Computed values

Crystal; Space group; Case; Theory; Remark; Theoretical electronic band gap [eV]; experimental value
InGaSb2; P3m1; -; LDA (VWN); -; 0.0; Ga0.5In0.5Sb (alloy, F-43m): band gap = 0.34 eV
B4NAs2Sb; I-42m; at 0.5 gigapascals; rev-vdW-DF2; -; 1.2; -
MgCuP; P6_3mc; -; rSCAN; -; 0.7; -
BaSrAl3GaO8; P3; -; hybrid DFT (HSE06); -; 5.7; -
V2Se5; C2/c; -; HSE12s; doubtful; 0.8; -
hexagonal iron germanide; -; (10-10)-plane biaxial strain: -3%; HISS; -; 0.0; unstrained FeGe (hexagonal kagome (CoSn type), P6/mmm): band gap = 0 eV (metallic, no gap)
Lu4Ir2AgAuC2; I4/mmm; -; HISS; -; 0.0; -
TlBiS2; R-3m; at 0.5 GPa; DFT (LDA); -; 0.0; TlBiS2 (R-3m) at ambient pressure: band gap = 0.4 eV
Hf2TaVC4; Cmmm; on the lattice of Hf2TaNbC4; TPSS; -; 0.0; -
Al2P2Se5S; Cm; -; HSE06+D3(BJ); -; 1.0; -
YCo4Ga; F-43m; uniaxial strain ∥ [001]: -3%; hybrid DFT (HSE06); -; 0.0; -
CdP2 (cadmium diphosphide); I4_122; -; DFT (LDA); -; 0.7; CdP2 (P43212): band gap = 2.02 eV (single crystal, 293 K)
RuNiZn2; P4/mmm; -; BLYP; -; 0.0; -
Sc2Au4Cu2B; I4/mmm; -; hybrid DFT (HSE06); -; 0.0; -
Li2Tl2STe3; C2; (001)-plane biaxial strain: +0.5%; hybrid DFT (HSE06); -; 1.3; -
CrGa2; P6/mmm; -; HISS; -; 0.0; -
HfTiIr2Ag2Ga2; P-4m2; on the lattice of HfTiIr2Cu2Ga2; hybrid DFT (HSE06); -; 0.0; -
Ta2AuAl; Cmm2; fixed Ta2AuZn cell; TM; -; 0.0; -
SrNiRuGe2; I-4m2; -; HISS; -; 0.0; -
RbIrSe2; P-3m1; -; DSH; -; 2.3; -
Hf4N; Cmmm; fixed Ti4N cell; HISS; -; 0.0; -
Hf2ZrRh; P4/mmm; -; r²SCAN+SOC; -; 0.0; -
TiMo2Al2; P4/mbm; -; DFT (r2SCAN); -; 0.0; -
K2HfCl4Br2; I4/m; -; DD-RSH-CAM; -; 6.9; -